DFT results

| Formula | Symmetry | Case | Functional | Remark | Computed band gap [eV] | observed |
|---|---|---|---|---|---|---|
| Al1 As4 Ga3 | Pm | under +1.5% shear between [001] and [100] | DFT-LDA | - | 0.68 | Ga0.75Al0.25As (alloy, F-43m): band gap = 1.81 eV (film, 300 K, direct, reflectivity) |
| Ba2 O1 Te1 | R-3m | - | DFT-LDA | - | 0.95 | Ba2 O1 Te1 (P4/nmm): optical gap = 3.0 eV (approximate value) |
| Bi1 Cs2 I6 Na1 | Fm-3m | +1.5% equibiaxial strain in (111) | DFT (PBE) | - | 2.07 | - |
| Hf1 O8 Si2 Zr1 | I-4m2 | - | DFT (PBE) | - | 4.85 | - |
| As2 Ge1 S2 Te2 | Cm | - | PBEsol+D3 | doubtful: the gap is so narrow that the bands may be crossed or inverted | 0.04 | - |
| tetragonal perovskite PTO | - | -0.5% equibiaxial strain in (001) | DFT (PBE) | - | 1.93 | - |
| zinc(II) oxide (ZnO) | - | ε_[0001] = +1.5%, uniaxial | DFT-LDA | - | 0.98 | unstrained ZnO (P63mc): band gap = 3.3 eV (298 K) |
| scandium tantalate (ScTaO4) | Cmmm | at the lattice parameters of VTaO4 | r2SCAN meta-GGA | - | 3.00 | - |
| thortveitite-type indium germanate | C2/m | ε_[010] = +2%, uniaxial | HSE06@PBE | - | 3.69 | unstrained In2Ge2O7 (C2/m): band gap = 4.43 eV |
| As1 Ga2 In2 Sb3 | Cm | +1% equibiaxial strain in (001) | PW91 | - | 0.00 | - |
| Cl1 Cu1 P1 Sb1 | P3m1 | -2.25% equibiaxial strain in (0001) | PBE+D3(BJ) | - | 0.35 | - |
| Si2 Ta1 V1 | Pmmm | - | PBE+SOC | - | 0.00 | - |
| As2 Ga3 Sb1 | P3m1 | under +4.5% shear between [11-20] and [1-100] | LDA (VWN) | - | 0.00 | - |
| Hf1 O8 Ti2 Zr1 | C222 | +1.5% equibiaxial strain in (001) | B3LYP | - | 4.05 | - |
| TiCu3O4 | P2/m | at 1.5 GPa | HSE06 hybrid DFT | - | 1.91 | TiCu3O4 (phase not stated) at ambient pressure: optical gap = 2.15 eV (powder, Tauc plot with exponent 1/2, UV-Vis DRS Tauc plot) |
| hexagonal Mg2Ni | P6222 | -2.4% equibiaxial strain in (10-10) | DFT (PBEsol) | - | 0.00 | - |
| Ta3NbO10 | Cm | - | HSE06@PBE | - | 3.80 | - |
| Al1 N3 Sc1 Y1 | Imm2 | +1.2% equibiaxial strain in (001) | mBJ | - | 1.55 | - |
| silicon dioxide (SiO2) | Ima2 | +1.5% [100] uniaxial strain, lateral dimensions fixed | DFT (PBEsol) | - | 5.69 | unstrained SiO2 (amorphous, fused silica): band gap = 8.9 eV |
| Al3 As2 Sb1 | C222 | - | PBE0@PBE | - | 2.12 | - |
| Al1 Ga1 O3 | R32 | - | HSE06@PBE | - | 5.86 | Al1 Ga1 O3 (alloy, R-3c): band gap = 6.45 eV (film, XPS energy-loss onset) |
| cubic BTO | - | +1.5% [110] uniaxial strain, lateral dimensions fixed | vdW-DF-C09 | - | 1.69 | unstrained BaTiO3 (Pm-3m): band gap = 3.41 eV (thermal gap from high-temperature equilibrium conductivity (above 600 C), conductivity minimum vs PO2) |
| Ag1 Cl6 Cs1 In1 K1 | I-4m2 | - | WC | - | 0.74 | - |
| Pb5 S2 Se3 | Immm | at 0.5 GPa | r2SCAN meta-GGA | - | 0.49 | - |